Simulation summary

AsCaPRb$_{2}$Sr (space group Pmm2), superlattice with a 1 + 1 repeat; DFT (PBEsol); theoretical band gap: 1.15 eV
CoGaMnPt (space group F$\bar{4}$3m); DFT (PBEsol); theoretical band gap: 0.00 eV
In$_{2}$Rh (space group P4/mmm); r2SCAN meta-GGA; theoretical band gap: 0.00 eV
AlCu$_{2}$GaO$_{4}$ (space group P2/m), superlattice with a 1 + 1 repeat; LMBJ; theoretical band gap: 1.77 eV [expt.: CuAl0.5Ga0.5O2 (alloy, R-3m): band gap 2.84 eV (optical absorption)]
α-FeSi$_{2}$; WC; theoretical band gap: 0.00 eV [expt.: FeSi2 (β, Cmce): band gap 0.85 eV (direct, approximate)]
KNaNb$_{2}$O$_{6}$ (space group P4/mmm), superlattice with a 1 + 1 repeat; r2SCAN+rVV10; theoretical band gap: 2.02 eV
TaNbCo6 (space group P4/mmm), 1 + 1 superlattice; HSE06 hybrid DFT; theoretical band gap: 0.00 eV
Cr$_{3}$N (space group P6$_{3}$22); mBEEF; theoretical band gap: 0.00 eV
Hf2InC (space group R-3m); rMS-RPBEl; theoretical band gap: 0.00 eV [expt.: Hf2InC (211 MAX phase, P63/mmc): band gap 0 eV (a metal, no gap)]
HfInTi$_{6}$ (space group P$\bar{6}$m2); N12-SX; theoretical band gap: 0.00 eV
CPSn$_{2}$Ti$_{4}$ (space group P$\bar{6}$m2), superlattice with a 2 + 2 repeat; DFT (PBEsol); theoretical band gap: 0.00 eV
CoFeMn$_{4}$Ni$_{2}$ (space group Pmmm), superlattice with a 1 + 1 repeat; rev-vdW-DF2 (remark: doubtful); theoretical band gap: 0.00 eV